First-principles data

When δ-TiH2 (Fm-3m) (-3% biaxial strain in the (001) plane) is calculated with r2SCAN, the computed E_gap is 0.00 eV. Experimentally, unstrained TiH2 (Fm-3m) has a band gap of 0 eV (metallic, no gap).
We ran B3LYP on sphalerite (zinc sulphide) (at 6 GPa) and found that its computed E_gap is 3.95 eV. Experiment gives ZnS (zincblende, F-43m) at ambient pressure a band gap of 3.66 eV (300 K).
When cubic ordered W0.875Mo0.125 (#200) is calculated with r2SCAN, the computed E_gap is 0.00 eV.
When perovskite KTO (-1.5% uniaxial strain along [001]) is calculated with rVV10, the computed E_gap is 2.15 eV. Experiment gives unstrained KTaO3 (Pm-3m) a band gap of 3.5 eV (powder, diffuse reflectance).
When zinc-blende boron phosphide (#216) is calculated with HSE06@PBE, the computed E_gap is 1.97 eV. As measured, it has a band gap of 2.0 eV (300 K).
We ran r2SCAN on cubic AuIn2 (#225) and found that its computed E_gap is 0.00 eV. In the lab, it shows a band gap of 0 eV (a metal, no gap).
When cooperite (platinum(II) sulfide) (at 8 GPa) is calculated with GW (G0W0@PBE), the computed E_gap is 0.92 eV. In experiments on PtS (tetragonal, B17, P42/mmc), the band gap is 0.64 eV (polycrystal, thermal gap, p-type).
When wurtzite Si0.5Ge0.5 (#186) (-1.6% biaxial strain in the (0001) plane) is calculated with HSE06@PBE, the computed E_gap is 0.91 eV. As measured, Si0.5Ge0.5 (alloy, amorphous) has an optical gap of 1.43 eV (film, hydrogenated a-Si,Ge:H, about 50 at.% Ge, magnetron sputtered, Tauc plot).
When InGaN2 (P3m1) is calculated with PBEsol, the computed E_gap is 0.31 eV. In experiments on In0.5Ga0.5N (alloy, wurtzite, P63mc), the band gap is 1.75 eV (film, 295 K, optical absorption).
We ran PBE on cubic antiperovskite potassium auride oxide and found that its computed E_gap is 0.57 eV.
We ran PBE0 on rock-salt lead telluride (#225) (+2.25% biaxial strain in the (001) plane, other dimensions held) and found that its computed E_gap is 1.68 eV. Experiment gives unstrained PbTe (cubic, Fm-3m) a band gap of 0.31 eV (298 K).
We ran GW (G0W0@PBEsol) on wurtzite GaN (P63mc) and found that its computed E_gap is 3.15 eV. Experimentally, GaN (P63mc) has a band gap of 3.4 eV (wurtzite, at Γ).
We ran PBE on W2IrCu (Pmm2) (on the lattice of W2IrPt) and found that its computed E_gap is 0.00 eV.
We ran PBE0 on hexagonal BN (boron nitride) (#187) (at 3 GPa) and found that its computed E_gap is 6.40 eV. Experiment gives BN (P-6m2) at ambient pressure an optical gap of 6.04 eV (deep-UV cryogenic micro-photoluminescence of the exciton).
We ran HSE06@PBE on rutile germania and found that its computed E_gap is 3.42 eV. As measured, it has a band gap of 4.68 eV (rutile).
When GeSiC2 (P-4m2) is calculated with GW (G0W0@PBE), the computed E_gap is 2.21 eV.